First-principles data

| formula | space group | case | expt. | theory | remark | result |
|---|---|---|---|---|---|---|
| Ga4Al2As5Sb | P3m1 | neutral As interstitial, 36-atom cell | - | DFT (PBE) | - | calculated ε(lowest unoccupied) − ε(highest occupied) 0.000 eV |
| SiGe | Amm2 | (010) face, slab thickness 9.9 Å, H-passivated | - | HSE06 hybrid DFT | - | electron affinity 3.19 eV |
| SrPbNiWO6 | F-43m | - | - | HSE06 hybrid DFT | - | total magnetic moment per atom 0.20 Bohr magnetons per atom |
| W4Se5S3 | Cm | As on the Se site (site 3 of 5), 1 of 10 replaced | - | DFT (PBE) | - | calculated largest gap near EF 0.743 eV; calculated ε(lowest unoccupied) − ε(highest occupied) 0.000 eV |
| In3BAs4 | Pm | Fe on the In site (site 2 of 3), 8.33% Fe substitution | - | DFT (PBE) | - | lattice parameter a 6.797 Å; length of lattice vector b 3.985 Å; lattice constant c 7.224 Å; average of the 4 shortest interatomic distances from the doping site 2.479 Å; volume change per atom -2.618 % |
| Zn2SeTe | R3m | Sb on the Se site, 1 of 7 replaced | - | DFT (PBEsol) | - | lattice parameter a 4.158 Å; lattice constant c 20.41 Å; average of the 4 shortest interatomic distances from the doping site 2.568 Å; volume change per atom 1.242 % |
| thorium scandium arsenide (ThSc3As4) | Pm-3m | Sr on the Th site, 1 of 4 replaced | - | PET-OMat-S (machine-learned potential) | - | substitution energy 0.99 eV |
| zinc-blende gallium phosphide | F-43m | - | volume 20.24 Å³/atom (diffraction) | PET-OMAD-S (machine-learned potential) | - | atomic volume 20.1 Å³/atom |
| NbWSe3Te | Pm | P substituting for Se (site 4 of 6), 16.7% P | - | LDA (VWN) | - | mean density of states in a window of roughly ±0.4 eV centred on EF 0.419 states/eV per atom |
| ZrSnSe4 | P2/m | - | - | PW91 | - | mean density of states in a window of roughly ±0.2 eV centred on EF 0.239 states/eV per atom |
| Al2In3GaSe6 | - | sheet | - | PET-MAD-S 1.6 (machine-learned potential) | - | mixing enthalpy ΔH_mix with respect to In5GaSe6 and Al5GaSe6 in the same 2D structure -2.207 meV per atom |
| Ga8Te3SeS4 | - | 2D sheet | - | vdW-DF | doubtful: it includes the strain energy of another functional's geometry | mixing enthalpy ΔH_mix with respect to Ga2SeS and Ga2TeS in the same 2D structure 0.297 meV per atom |
| HInO2 | Pmn2_1 | (100) face, 4.9 Å slab | - | DFT-LDA | - | slab thickness d between the centres of the outermost atoms 3.440 Å |
| intermetallic Mn2CoNi | P4/mmm | - | - | CHGNet 0.3.0 (machine-learned potential) | - | atomic volume 12.1 Å³/atom |
| Ga4Al4P3As5 | Pm | neutral Al antisite on the As site (site 1 of 5), 32-atom supercell, elemental reference states | - | DFT (PBE) | doubtful: it includes the strain energy of another functional's geometry | energy of formation 3.00 eV |
| Sr2ZnWO6 (strontium zinc tungstate) | P2_1/c | (010) face, 11.4 Å slab | - | DFT (PBE) | - | surface energy per unit area 1.03 J m-2 |